First-principles data

## BCl [P42/nmc], at 2 GPa
rVV10 results
remark: without LO-TO splitting
maximum zone-center phonon frequency (no LO-TO splitting): 1358 cm-1
experimental value: BCl (P42/nmc) at ambient pressure: highest zone-centre phonon = 1302 cm⁻¹ (Raman and infrared spectroscopy)